DFT results

Calculations on chalcopyrite CGSe (at a pressure of 1 GPa) with r²SCAN yield a volume of 21.5 Å^3/atom. Experiment gives CuGaSe2 (I-42d) at ambient pressure a volume of 21.76 Å³/atom (293 K, diffraction).

With PBE, we obtain for Sr2NiMoO6 [Fm-3m] (at 4.5 GPa) a volume of 12.1 Å^3/atom. In the lab, Sr2NiMoO6 (I4/m) at ambient pressure shows a volume of 12.16 Å³/atom (diffraction).

Calculations on Hf1 La4 O14 Ti3 [R-3m] (-3.6% (0001) biaxial strain) with PET-MAD-S 1.6+D3(BJ) (machine-learned potential) yield a volume of 12.5 Å^3/atom.

With r²SCAN+D3(BJ), we obtain for GaN5O14 [I-4] (at 3 GPa) a volume of 10.6 Å^3/atom. When GaN5O14 (C2) at ambient pressure is measured, the volume is 12.78 Å³/atom (173 K, diffraction).

With r²SCAN, we obtain for hexagonal close-packed aluminium a volume of 15.9 Å^3/atom. In the lab, Al (Fm-3m) shows a volume of 16.41 Å³/atom (diffraction).

Calculations on C3 Ta2 Ti1 [P-3m1] (-2.25% (11-20) biaxial strain) with PBE yield a volume of 10.6 Å^3/atom.

With optB88-vdW, we obtain for LuGa2AlO6 [R3] a volume of 10.8 Å^3/atom.

Calculations on Bi1 F6 Hg1 K2 [Fm-3m] with PBEsol yield a volume of 21.0 Å^3/atom.